Computed values

Calculations on CaCdHg6S8 in P-42m with DFT-LDA yield an E_f of -0.53 eV per atom.

Calculations on SrPt2As2 in P4/nmm with DFT (PBE) yield an E_f of -0.74 eV per atom.

Calculations on P2Se3Y4 in P-6m2 with DFT-LDA yield an E_f of -1.41 eV per atom.

Calculations on ordered HgSe0.5Te0.5 in C2/m with rev-vdW-DF2 yield an E_f of 0.01 eV per atom.

Calculations on CoGd2Ni2Si6 in P2/m with PBE+U yield an E_f of -0.43 eV per atom.

Calculations on MnPdPt2 in P4mm with MACE-MPA-0 (machine-learned potential) yield an E_f of -0.21 eV per atom.

With PET-MAD-S 1.6 (machine-learned potential), we obtain for CaI6LaNa in P312 an E_f of -1.86 eV per atom.

Calculations on CN3RuTaV2 in P3m1 with PET-OMAD-S (machine-learned potential) yield an E_f of -0.64 eV per atom.

Calculations on NbO6Ru2Sr in Fm-3m with DFT (PBEsol) yield an E_f of -1.20 eV per atom.

Calculations on WTeO6 in P4mm with DFT (PBE) yield an E_f of -1.42 eV per atom.

With rSCAN, we obtain for HfSi4Ti2W in Pm (remark: doubtful: it includes the strain energy of another functional's geometry) an E_f of -0.59 eV per atom.

With MACE-MPA-0 (machine-learned potential), we obtain for ZrTa2Ge3 in P-3m1 an E_f of -0.23 eV per atom.

Calculations on N3NbTaV in Pm with r2SCAN meta-GGA yield an E_f of -1.32 eV per atom.

Calculations on Ba2CaWO6 in I4/m with DFT-LDA (remark: doubtful: it includes the strain energy of another functional's geometry) yield an E_f of -3.18 eV per atom.

With DFT (PBE), we obtain for B6Ni8Y3 in Fmmm an E_f of -0.46 eV per atom.

With DFT-LDA, we obtain for In3Lu2Sn3 in Pmm2 (remark: doubtful: it includes the strain energy of another functional's geometry) an E_f of -0.39 eV per atom.

Calculations on ordered Cd0.4Zn0.6Te in R3m with DFT-LDA yield an E_f of -0.38 eV per atom.

With DFT (PBE), we obtain for Fe3Pd in Fm-3m (remark: doubtful: it includes the strain energy of another functional's geometry) an E_f of 0.10 eV per atom.

Calculations on BInN2 in P-6m2 with rev-vdW-DF2 yield an E_f of 1.15 eV per atom.

Calculations on AlBGa2N4 in Pm with MACE-MPA-0 (machine-learned potential) yield an E_f of -0.72 eV per atom.

With PET-OMAD-S (machine-learned potential), we obtain for c-BN (remark: doubtful: it includes the strain energy of another functional's geometry) an E_f of -1.39 eV per atom. As measured, it has a formation enthalpy of -266.8 kJ/mol (cubic (c-BN), 298 K, fluorine combustion calorimetry).

Calculations on ordered Mg0.5Zn0.5O in P3m1 (P3m1 order with 17% unlike pairs) with WC (remark: doubtful: it includes the strain energy of another functional's geometry) yield an E_f of -2.05 eV per atom.

Calculations on ordered PbGe0.5Sn0.5 in R3m with SCAN (remark: doubtful: it includes the strain energy of another functional's geometry) yield an E_f of 0.15 eV per atom.

Calculations on TiO2 in Pnma with SevenNet-0 (machine-learned potential) yield an E_f of -3.08 eV per atom. When TiO2 (P42/mnm) is measured, the formation enthalpy is -943.9 kJ/mol, or -3.261 eV/atom (298 K, CODATA review of thermochemical data).

Calculations on Be3CaO8 in R-3 with SevenNet-l3i5 (machine-learned potential) yield an E_f of -1.61 eV per atom.

With SevenNet-0 (machine-learned potential), we obtain for Ge2O6ScTa in Pmm2 an E_f of -2.26 eV per atom.

With DFT (PBE), we obtain for IrNiPt2Si4 in Pm (remark: doubtful: it includes the strain energy of another functional's geometry) an E_f of -0.61 eV per atom.

Calculations on CoFe2K2 in Cmce with DFT (PBE) yield an E_f of 0.81 eV per atom.

Calculations on ZrTaN2 in P-3m1 with DFT (PBEsol) yield an E_f of -1.33 eV per atom.

With r2SCAN+D3(BJ), we obtain for Ga4TeSe2S in P3m1 (remark: doubtful: it includes the strain energy of another functional's geometry) an E_f of -0.62 eV per atom.

Calculations on HgZnS2 in P3m1 with DFT (PBE) yield an E_f of -0.42 eV per atom.

Calculations on Cs2AuTlI6 in P4/mmm with PET-OMat-S (machine-learned potential) yield an E_f of -0.89 eV per atom.